compound; space group; case; theory; remark; result; experiment
monoclinic YScTa2O8; P2; -; r2SCAN; -; "shortest distance from O to its first shell of neighbours 1.888 Å; longest distance from O to its first shell of neighbours 2.344 Å"; -
tetragonal SrCaHf2O6; P4/mmm; -; PBEsol; -; volume 13.6 Å³/atom; -
orthorhombic Re2MoO9; Cmmm; -; PW91; doubtful; density of states within about 0.4 eV of the Fermi level 0.312 states/eV per atom; -
rhombohedral TiScO3; R3c; -; SevenNet-l3i5 (machine-learned potential); -; lowest optical phonon at the zone centre (negative if imaginary) 165.0 cm⁻¹; -
MgZnO2; C2/m; -; GW (G₀W₀@PBE); -; calculated smallest direct gap 3.987 eV; MgZnO2 (alloy, P63mc): band gap = 4.5 eV (film)
Fe2CoPdNi4; Pmmm; -; EAM (force field); -; "shear modulus (Hill average) 55.03 GPa; Young's modulus (Hill average) 147.2 GPa; Poisson's ratio (Hill average) 0.337; longitudinal speed of sound in a polycrystal 4.968 km/s; transverse speed of sound in a polycrystal 2.462 km/s; elastic Debye temperature 362.4 K"; -
rhombohedral dicesium oxide (Cs2O); R-3m; +1.5% uniaxial strain along [1-100]; PBE; -; calculated band gap 0.52 eV; unstrained Cs2O (R-3m): band gap = 2.0 eV (approximate)
A15 Ta3Si; Pm-3n; -1.5% uniaxial strain along [110]; PET-OMat-S (machine-learned potential); -; "energy relative to the unstrained cell 2.528 meV/atom; uniaxial stress, positive in tension -3.233 GPa"; -
Nb8C5N; Cmmm; -1.5% biaxial strain in the (010) plane; LDA; -; "lattice constant a 6.109 Å; lattice constant b 8.850 Å; lattice constant c 6.114 Å; density 8.212 g/cm³; mean distance to the nearest neighbour 2.128 Å; shortest distance from N to its first shell of neighbours 2.099 Å"; -
BiSbSe3; -; sheet; TPSS; doubtful; ionization potential 5.80 eV; -
AlGa3O6; R3; +0.8% biaxial strain in the (10-10) plane; HSE06@PBE; -; calculated band gap 4.94 eV; Al0.5Ga1.5O3 (alloy, monoclinic beta, C2/m): band gap = 5.15 eV (film, XPS energy loss onset)
hexagonal cadmium(II) selenide (CdSe); P6_3/mmc; -; SCAN; -; calculated band gap 0.41 eV; CdSe (P63mc): band gap = 1.7 eV (bulk)
orthorhombic Ca3La3Sn2; Pmmm; -; PBEsol; -; longest distance from La to its first shell of neighbours 3.596 Å; -
orthorhombic hafnium(IV) oxide (HfO2); Pbcn; -; PBE0; -; calculated smallest direct gap 7.214 eV; HfO2 (phase not stated): smallest direct gap = 5.9 eV
tetragonal SnZnO2; P4mm; at 6 GPa; LDA; -; calculated smallest direct gap 1.352 eV; -
ZnSiPAs; R3m; -; PET-MAD-S 1.6 (machine-learned potential); without LO-TO splitting; highest zone-center phonon 458 cm-1; -
tetragonal zinc manganese oxide (ZnMn2O4); I4_1/amd; +1.2% uniaxial strain along [001]; PBEsol; not the ground state; "lattice constant a 5.675 Å; lattice constant c 9.403 Å; density 5.248 g/cm³; mean distance to the nearest neighbour 1.925 Å; shortest distance from O to its first shell of neighbours 1.917 Å; longest distance from O to its first shell of neighbours 1.975 Å"; unstrained ZnMn2O4 (hetaerolite, I41/amd): a = 5.74, c = 9.15 Å, density = 5.2 g/cm³
In2Al3P2As3; R3m; at 8 GPa; r2SCAN; -; lowest optical phonon at the zone centre (negative if imaginary) 34.68 cm⁻¹; -
trigonal W2SSe3; P-3m1; -; HSE06@PBE; -; calculated smallest direct gap 2.031 eV; -
rhombohedral SnCSi6; R3m; +1% biaxial strain in the (0001) plane; GFN1-xTB (tight binding); -; "density of states within about 0.2 eV of the Fermi level 0.249 states/eV per atom; energy relative to the unstrained cell 1.798 meV/atom; mean in-plane stress, positive in tension 1.520 GPa"; -
monoclinic InPS2Te2; C2; -2% biaxial strain in the (001) plane; r2SCAN+D3(BJ); -; electron effective mass 0.43 m_e; -
monoclinic YGaSc2In2N6; C2; at 2 GPa; PBEsol; -; calculated band gap 1.65 eV; -
trigonal Ga2AlPAs2; P3m1; -; PBEsol; without LO-TO splitting; highest zone-center phonon 412 cm-1; -
2H-carborundum; P6_3mc; +2% biaxial strain in the (11-20) plane, other dimensions held; PBEsol; -; lowest optical phonon at the zone centre (negative if imaginary) 252.1 cm⁻¹; -